{"compound": "RuSn2", "space_group": "I4/mcm", "system": "-1% biaxial strain in the (110) plane", "method": "DFT-HSE06", "lowest zone-center optical phonon frequency (negative if imaginary) [cm-1]": 85.25}
{"compound": "CuAuMg4", "space_group": "I422, #97", "method": "DFT-PBEsol", "remark": "without LO-TO splitting", "maximum zone-center phonon frequency (no LO-TO splitting) [cm-1]": 264}
{"compound": "WCu4", "space_group": "I4/mmm", "method": "DFT-r2SCAN", "basal-plane ρe-ph at room temperature [μΩ·cm]": 6.411, "c-axis resistivity due to electron-phonon scattering at room temperature [μΩ·cm]": 16.06, "electron-phonon coupling constant λ": 0.269, "conduction-electron mean free path at room temperature [nm]": 14.54}
{"compound": "Si4CGe3", "space_group": "P3m1", "method": "DFT-HSE06", "density of states N(E) averaged over approximately EF ± 0.2 eV [states/eV per atom]": 0.077}
{"compound": "ThO2", "space_group": "Fm-3m, #225", "system": "P = 9 GPa", "method": "SCAN", "average volume per atom [A^3/atom]": 14.0, "expt.": "ThO2 (Fm-3m) at ambient pressure: volume 14.63 Å³/atom (diffraction)"}
{"compound": "Al5InAs3Sb3", "space_group": "P3m1, #156", "method": "DFT-PBEsol", "lowest zone-center optical phonon frequency (negative if imaginary) [cm-1]": 31.98, "average lattice thermal conductivity at room temperature [W/m-K]": 19.45, "in-plane (⊥ c) lattice thermal conductivity at room temperature [W/m-K]": 22.88, "orientation-averaged phonon thermal conductivity at room temperature for isotopically pure material [W/m-K]": 19.64}
{"compound": "In2AgAsTe2", "space_group": "I-4m2, #119", "method": "DFT-HSE06", "average volume per atom [A^3/atom]": 32.2}
{"compound": "TaBS", "space_group": "R-3m, #166", "system": "keeping the TaBSe lattice", "method": "r2SCAN+D3(BJ)", "lowest zone-center optical phonon frequency (negative if imaginary) [cm-1]": 106.0}
{"compound": "Mg3Ba2Ge", "space_group": "R-3m, #166", "method": "DFT-r2SCAN", "calculated energy band gap [eV]": 0.00}
{"compound": "PbSi3Ge4", "space_group": "R3m, #160", "system": "-1.5% (0001) biaxial strain", "method": "DFT-r2SCAN", "density of states N(E) averaged over approximately EF ± 0.2 eV [states/eV per atom]": 0.142, "E_strain [meV per atom]": 4.741, "mean in-plane stress σ∥ (positive = tensile) [GPa]": -2.155}
{"compound": "Au2LaSi2", "space_group": "Fmmm, #69", "method": "r2SCAN+SOC", "density of states N(E) averaged over approximately EF ± 0.4 eV [states/eV per atom]": 0.261}
{"compound": "TiCu3LiS4", "space_group": "P-43m, #215", "method": "rev-vdW-DF2", "remark": "without LO-TO splitting", "maximum zone-center phonon frequency (no LO-TO splitting) [cm-1]": 432}